{"compound": "CsLu7Se11", "space_group": "Cmce", "method": "GGA-PBE", "formation energy [eV/atom]": -1.80}
{"compound": "wurtz-kesterite Li2ZnSnSe4", "method": "GGA-PBEsol", "formation energy [eV/atom]": -0.78}
{"compound": "Bi12GeO20", "space_group": "I23", "method": "r2SCAN+D4", "formation energy [eV/atom]": -1.42}
{"compound": "CaB4O7", "space_group": "P2_1/c", "method": "HSE", "formation energy [eV/atom]": -2.72, "experiment": "formation enthalpy = -798.8 kcal/mol (single crystal, 298 K)"}
{"compound": "SrB6", "space_group": "Pm-3m", "method": "rev-vdW-DF2", "formation energy [eV/atom]": -0.47, "experiment": "formation enthalpy = -50.4 kcal/mol (298 K)"}
{"compound": "TlAgTe2", "space_group": "I-4m2", "method": "MS2", "formation energy [eV/atom]": -0.01, "experiment": "formation enthalpy = -71.51 kJ/mol (298 K, EMF)"}
{"compound": "galena (PbS)", "space_group": "Fm-3m", "method": "r2SCAN, corrected for spin-orbit coupling", "formation energy [eV/atom]": -0.54, "experiment": "formation enthalpy = -98.3 kJ/mol (galena, 298.15 K)"}
{"compound": "B2 CsI", "method": "GGA-PBEsol", "formation energy [eV/atom]": -1.54, "experiment": "formation enthalpy = -337 kJ/mol (298 K)"}